Within DFT (LDA), Ti3CoRh2 in P4/mmm (remark: doubtful) is found to have a net spin moment of 0.00 μB/atom. Within DFT-r2SCAN, L12 Fe₃Pt ((111) biaxial strain, ε = -1.5%) is found to have a net spin moment of 2.32 μB/atom. In the lab, unstrained Fe3Pt (Cu3Au (L1_2) type, ordered, Pm-3m) shows a saturation moment per atom of 2.2 μB (extrapolated to 0 K, magnetization). Within PBEsol+SOC, monoclinic Gd₂O₃ is found to have a net spin moment of 2.78 μB/atom. MnBeZn₂O₄ in I-42m was studied in MS1, where its net spin moment equals 0.62 μB/atom. Mn3Ir in Pm-3m was studied in GAM, where its net spin moment equals 3.31 μB/atom. Within LAK, Fe₃GaSn₂ in P6/mmm is found to have a net spin moment of 0.00 μB/atom. ordered CsVBr₂.₅Cl₀.₅ in Amm2 was studied in HISS (remark: not the ground state), where its net spin moment equals 0.60 μB/atom. Within DFT (LDA), RuWO5 in I4mm is found to have a net spin moment of 0.00 μB/atom. FeIn in Cmmm was studied in HISS, where its net spin moment equals 1.32 μB/atom. CrRh2Sn in I4/mmm (-2% uniaxial strain along [110]) was studied in HSE03, where its net spin moment equals 0.00 μB/atom. MnPbSeTe in Pmn2₁ was studied in HSE12s (remark: not the ground state), where its net spin moment equals 1.25 μB/atom. Within PBEsol+SOC, Fe₃GaAl₂ in P4/mmm ((001) biaxial strain, ε = -2.4%) is found to have a net spin moment of 0.34 μB/atom. SnVS₃Se in P3m1 was studied in r2SCAN+SOC, where its net spin moment equals 0.17 μB/atom. Within DFT-r2SCAN, MnCo4Cd2In in Pmmm is found to have a net spin moment of 1.23 μB/atom. Within PBEsol+SOC, LuMn₂O₆ in P-31m is found to have a net spin moment of 0.56 μB/atom. Within B1WC, NiWO4 in P2/c (+1.5% biaxial strain in the (010) plane) (remark: not the ground state) is found to have a net spin moment of 0.33 μB/atom. VSe₂ in R-3m was studied in r2SCAN+D3(BJ), where its net spin moment equals 0.35 μB/atom. Within DFT-PBEsol, WIrTiAl in F-43m is found to have a net spin moment of 0.12 μB/atom. Within r2SCAN+rVV10, PbSc₂RuO₆ in R3 (under biaxial strain of +2% in the (0001) plane, other dimensions fixed) is found to have a net spin moment of 0.20 μB/atom. Within HSE06+D3(BJ), CrSiTe₃ in R-3 (ε_[1-100] = +1.6%, uniaxial) is found to have a net spin moment of 0.60 μB/atom. In the lab, unstrained CrSiTe3 (R-3) shows a saturation moment per atom of 0.56 μB (single crystal, 2 K, vibrating sample magnetometry). MnCo in Pmma was studied in DFT-r2SCAN, where its net spin moment equals 0.66 μB/atom. Within DFT (LDA), Co₃Al in Pm-3m is found to have a net spin moment of 0.99 μB/atom. RuTiAl in I4mm was studied in vdW-DF2, where its net spin moment equals 0.14 μB/atom. Within DFT-HSE06, CrPt₂Pd in P4/mmm is found to have a net spin moment of 0.67 μB/atom. Within DFT-r2SCAN, CoNi₂Al in R-3m (lattice fixed to that of CoNi₂Cu) is found to have a net spin moment of 0.68 μB/atom. MnCo2Ge in Fm-3m (-0.8% uniaxial strain along [111]) was studied in DFT-r2SCAN, where its net spin moment equals 1.25 μB/atom. When unstrained MnCo2Ge (Fm-3m) is measured, the saturation moment per atom is 1.27 μB (low temperature compared to Tc, SQUID magnetometry). PtNi4 in I4/m was studied in DFT-PBEsol, where its net spin moment equals 0.59 μB/atom. Within DFT-HSE06, NiMoO₃ in R-3 ((0001) biaxial strain, ε = -1%) (remark: doubtful: the run may have ended in a false, metastable or unconverged electronic or spin state) is found to have a net spin moment of 0.20 μB/atom. Within MS-PBEl, EuZnSi in P6₃/mmc is found to have a net spin moment of 2.34 μB/atom. Within DFT-HSE06, Rh8CoNi in P2/m (remark: doubtful: the cells may be in different spin or electronic states, so their differences needn't come from the stated change) is found to have a net spin moment of 0.49 μB/atom. Within TPSS, Co₂HfV in P4/mmm is found to have a net spin moment of 0.79 μB/atom. Within vdW-DF-cx, CoNiAgIr in Pmm2 is found to have a net spin moment of 0.67 μB/atom.